WO<sub>3</sub> (tungstia) [No. 221], biaxially strained by -0.8% in the (111) plane
functional: DFT (PBEsol)
a-axis length: 3.800 Å
ρ: 7.019 g/cm³
average nearest-neighbor distance: 1.900 Å
shortest center-to-vertex distance in the W coordination polyhedron: 1.900 Å
longest W bond length in the first coordination shell: 1.900 Å
perpendicular strain ε<sub>⊥</sub> along the (111) normal: 0.959 %
experiment: unstrained WO3 (P21/c): density = 7.16 g/cm³ (crystalline, approximate); unstrained WO3 (Pm-3m): a = 3.772 Å (powder)

SrBVO<sub>5</sub> [No. 152]
functional: PBE+U
a-axis length: 7.254 Å
cell parameter along the c axis: 7.028 Å

W<sub>3</sub>MoO<sub>12</sub> [No. 38], uniaxial strain ε = -1.2% along [010]
functional: r2SCAN meta-GGA
a-axis length: 5.343 Å
lattice parameter b: 10.49 Å
cell parameter along the c axis: 7.988 Å
ρ: 6.225 g/cm³
average nearest-neighbor distance: 1.817 Å
shortest center-to-vertex distance in the O coordination polyhedron: 1.718 Å

trigonal Mo4SSeTe6 [P3m1]
functional: r2SCAN+rVV10
a-axis length: 3.466 Å
cell parameter along the c axis: 27.67 Å
ρ: 7.272 g/cm³
average nearest-neighbor distance: 2.645 Å
shortest center-to-vertex distance in the S coordination polyhedron: 2.462 Å
longest S bond length in the first coordination shell: 2.462 Å

InGa7Se4S4 [Cm]
functional: PBE+D3(BJ)
a-axis length: 32.36 Å
lattice parameter b: 3.707 Å
cell parameter along the c axis: 6.428 Å
ρ: 4.599 g/cm³
average nearest-neighbor distance: 2.407 Å
conventional unit-cell parameter β: 101.4 °

NiSnAs<sub>2</sub> [No. 160], uniaxial strain ε = +1% along [11-20]
functional: DFT (PBE)
a-axis length: 3.983 Å
cell parameter along the c axis: 20.41 Å
ρ: 5.768 g/cm³
average nearest-neighbor distance: 2.411 Å
shortest center-to-vertex distance in the Ni coordination polyhedron: 2.315 Å
longest Ni bond length in the first coordination shell: 2.356 Å

MnTe (manganese monotelluride) [No. 63]
functional: DFT (PBEsol)
remark: doubtful
a-axis length: 3.927 Å
cell parameter along the c axis: 5.890 Å

MgTe [P63mc], at 4.5 GPa
functional: DFT (PBE)
a-axis length: 4.447 Å
cell parameter along the c axis: 14.48 Å
ρ: 4.068 g/cm³
average nearest-neighbor distance: 2.720 Å
shortest center-to-vertex distance in the Te coordination polyhedron: 2.718 Å
longest Te bond length in the first coordination shell: 2.723 Å
experiment: MgTe (wurtzite, P63mc) at ambient pressure: density = 3.85 g/cm³

Er<sub>4</sub>V<sub>4</sub>Al<sub>7</sub> [No. 139]
functional: DFT (PBE)
a-axis length: 14.51 Å
cell parameter along the c axis: 5.588 Å

Ta3Ni2Si [Fd-3m], at 5 GPa
functional: DFT (PBEsol)
a-axis length: 10.99 Å
ρ: 13.78 g/cm³
average nearest-neighbor distance: 2.502 Å
shortest center-to-vertex distance in the Ni coordination polyhedron: 2.373 Å
longest Ni bond length in the first coordination shell: 2.706 Å
volumetric change: -2.124 %

CaSnZr<sub>2</sub>O<sub>6</sub> [No. 123], at 4 GPa
functional: DFT (PBEsol)
a-axis length: 4.081 Å
cell parameter along the c axis: 8.174 Å
ρ: 5.333 g/cm³
average nearest-neighbor distance: 2.201 Å
average Ca-site bond length (12 nearest neighbors): 2.846 Å

Pr3Ni2Ga2 [Pbcm]
functional: DFT (PBE)
a-axis length: 5.735 Å
lattice parameter b: 8.194 Å
cell parameter along the c axis: 13.12 Å

BaSrPt<sub>2</sub>As<sub>2</sub> [No. 164], uniaxial strain ε = -2% along [11-20]
functional: DFT (PBEsol)
a-axis length: 4.284 Å
cell parameter along the c axis: 9.286 Å
ρ: 8.744 g/cm³
average nearest-neighbor distance: 2.748 Å
shortest center-to-vertex distance in the Pt coordination polyhedron: 2.450 Å
longest Pt bond length in the first coordination shell: 2.465 Å

K<sub>9</sub>TiFe<sub>2</sub>F<sub>18</sub> [No. 164]
functional: PBE+U
a-axis length: 6.280 Å
cell parameter along the c axis: 16.92 Å

Rb4Mn3O6 [P-1]
functional: PBE+U
a-axis length: 5.917 Å
lattice parameter b: 6.144 Å
cell parameter along the c axis: 8.262 Å

PbZnBiCl [P-6m2]
functional: rev-vdW-DF2
a-axis length: 3.518 Å
cell parameter along the c axis: 20.71 Å
ρ: 7.735 g/cm³
average nearest-neighbor distance: 2.871 Å
shortest center-to-vertex distance in the Zn coordination polyhedron: 2.332 Å
longest Zn bond length in the first coordination shell: 2.450 Å

VNbO<sub>4</sub> [No. 65], biaxially strained by +1% in the (010) plane
functional: DFT (PBEsol)
a-axis length: 6.636 Å
lattice parameter b: 6.633 Å
cell parameter along the c axis: 2.981 Å
ρ: 5.261 g/cm³
average nearest-neighbor distance: 1.982 Å
shortest center-to-vertex distance in the V coordination polyhedron: 1.974 Å

NiAs-type MoN [P63/mmc], +1% uniaxial strain along [1-100]
functional: DFT-LDA
a-axis length: 2.839 Å
cell parameter along the c axis: 5.599 Å
ρ: 9.400 g/cm³
average nearest-neighbor distance: 2.151 Å
shortest center-to-vertex distance in the N coordination polyhedron: 2.151 Å
longest N bond length in the first coordination shell: 2.153 Å
experiment: unstrained MoN (hexagonal): density = 9.18 g/cm³ (theoretical density)

Ta<sub>2</sub>WS<sub>6</sub> [No. 8]
functional: PBE+D3(BJ)
a-axis length: 5.640 Å
lattice parameter b: 9.770 Å
cell parameter along the c axis: 6.219 Å
ρ: 7.506 g/cm³
average nearest-neighbor distance: 2.427 Å
conventional unit-cell parameter β: 107.6 °

EuB<sub>2</sub>Se<sub>4</sub> [No. 148]
functional: PBE+U
a-axis length: 9.201 Å
cell parameter along the c axis: 22.99 Å

Al<sub>4</sub>TeSe<sub>2</sub>S [No. 156]
functional: PBE+D3(BJ)
a-axis length: 3.771 Å
cell parameter along the c axis: 16.30 Å
ρ: 3.519 g/cm³
average nearest-neighbor distance: 2.472 Å
shortest center-to-vertex distance in the Te coordination polyhedron: 2.604 Å
longest Te bond length in the first coordination shell: 2.604 Å

SnGeTe<sub>2</sub> [No. 166], biaxially strained by +2.4% in the (0001) plane
functional: DFT (PBEsol)
a-axis length: 4.411 Å
cell parameter along the c axis: 20.69 Å
ρ: 6.377 g/cm³
average nearest-neighbor distance: 3.042 Å
shortest center-to-vertex distance in the Sn coordination polyhedron: 3.148 Å
longest Sn bond length in the first coordination shell: 3.148 Å

CsCl-type CsI [Pm-3m], at 2 GPa
functional: r2SCAN meta-GGA
a-axis length: 4.433 Å
ρ: 4.953 g/cm³
average nearest-neighbor distance: 3.839 Å
shortest center-to-vertex distance in the Cs coordination polyhedron: 3.839 Å
longest Cs bond length in the first coordination shell: 3.839 Å
volumetric change: -11.30 %
experiment: CsI (Pm-3m) at ambient pressure: a = 4.57 Å (298 K), density = 4.51 g/cm³ (298 K, unactivated)

SnPbGeSiO<sub>8</sub> [No. 3]
functional: DFT (PBEsol)
a-axis length: 4.495 Å
lattice parameter b: 5.595 Å
cell parameter along the c axis: 5.024 Å
ρ: 7.292 g/cm³
average nearest-neighbor distance: 1.888 Å
conventional unit-cell parameter β: 91.56 °